Simulation summary

crystal	measured	functional	volume [Å³/atom]
PbCl2-type barium chloride	volume = 29.24 Å³/atom (diffraction)	PBEsol	28.3